formula; space group; functional; result; measured
tetragonal Co2ZnAl3; P4/mmm, No. 123; r2SCAN; "permittivity at 633 nm (ε1) -1.8; permittivity at 633 nm (ε2) 22"; -
orthorhombic CuAlTeS; I212121, No. 24; r2SCAN; "elastic constant (C44) 41.8 GPa; elastic constant (C55) 40.1 GPa; elastic constant (C66) 43.4 GPa"; -
orthorhombic Ti2Zn; Cmcm, No. 63; r2SCAN; "colour CIELAB (L*) 80; colour CIELAB (a*) -2; colour CIELAB (b*) 4; colour CIELAB (C*) 4"; -
orthorhombic Ni4Cu9Al11; Cmmm, No. 65; r2SCAN; energy of formation -0.32 eV/atom; -
trigonal MgCdSeS; P3m1, No. 156; r²SCAN+rVV10; "electron mass (in the ab plane) 0.20 m_e; electron mass (along c) 0.21 m_e"; -
LiAlS3O6Cl4; Pnma; r²SCAN+rVV10; calculated least direct gap 3.02 eV; -
CaAlB3O7; Cmme; r2SCAN; volume 8.5 Å³/atom; volume = 8.51 Å³/atom (diffraction)
Au(AsF6)2; P-1; r²SCAN+rVV10; "field gradient Vzz (As) -4.85 ×10²¹ V/m²; field gradient's asymmetry (As) 0.96; quadrupole coupling size (As) 36.5 MHz; highest NQR line (As) 20.9 MHz"; -
Y3GaO; Cmcm; r2SCAN; "field gradient Vzz (Ga) 8.11 ×10²¹ V/m²; field gradient's asymmetry (Ga) 0.39; quadrupole coupling size (Ga) 33.5 MHz; highest NQR line (Ga) 17.2 MHz; field gradient Vzz (O) 1.15 ×10²¹ V/m²; field gradient's asymmetry (O) 0.17"; -
trigonal YAlIrO6; P-31c, No. 163; r2SCAN; "elastic constant (C11) 308 GPa; elastic constant (C12) 137 GPa; elastic constant (C13) 116 GPa; elastic constant (C33) 205 GPa; elastic constant (C44) 83.5 GPa; elastic constant (C15) 24.8 GPa"; -
orthorhombic Y4GeSe2; Cmcm, No. 63; r²SCAN+rVV10; "electrons per atom (filled shells, Y 4d) 2.1; band centre from the Fermi level (filled shells, Y 4d) -2.58 eV; electrons per atom (filled shells, Ge 4s) 1.4; band centre from the Fermi level (filled shells, Ge 4s) -8.45 eV; electrons per atom (filled shells, Ge 4p) 3.3; band centre from the Fermi level (filled shells, Ge 4p) -2.20 eV"; -
CuPtSe4; P2/m; r2SCAN; "states at the Fermi level per eV per atom of its element (Cu 3d) 0.36; states at the Fermi level per eV per atom of its element (Pt 5d) 0.29; states at the Fermi level per eV per atom of its element (Se 4p) 0.42"; -